DFT-LDA predicts that TiSiC₂ (P4̄m2) (-2.4% biaxial strain in the (110) plane, other dimensions held) has a theoretical VBM–CBM gap of 0.3 eV.
DFT (PBE) predicts that Li₂ZrN₂ (P3̄m1) (+2% uniaxial strain along [11-20]) has a theoretical VBM–CBM gap of 1.8 eV.
DFT (PBEsol) predicts that AlBN2 (R3m) (+3% biaxial strain in the (0001) plane, other dimensions held) has a theoretical VBM–CBM gap of 2.9 eV.
DFT (PBE) gives CdZnSe₂ (R3m) a theoretical VBM–CBM gap of 0.7 eV. Measurements on CdZnSe2 (alloy, F-43m) find a band gap of 2.1 eV (experimental value quoted from Adachi's 2009 compilation).
GW (G₀W₀@PBEsol) predicts that clausthalite (PbSe) (+4.5% uniaxial strain along [001]) has a theoretical VBM–CBM gap of 0.6 eV. When unstrained PbSe (Fm-3m) is measured, the band gap is 0.27 eV (approximate).
RPBE+D3 gives zinc-blende AlAs (F-43m) (on the lattice of GaAs) a theoretical VBM–CBM gap of 1.6 eV. Experimentally, unstrained AlAs (F-43m) has a band gap of 2.16 eV (298 K).
DFT (PBE) predicts that zinc-blende CdTe (-1.5% biaxial strain in the (001) plane) has a theoretical VBM–CBM gap of 0.6 eV. When unstrained CdTe (cubic, F-43m) is measured, the band gap is 1.45 eV.
GW (G₀W₀@PBE) predicts that 3C-SiC (+1% uniaxial strain along [001]) has a theoretical VBM–CBM gap of 2.2 eV. Experiment gives unstrained SiC (β (cubic, 3C), F-43m) a band gap of 2.3 eV.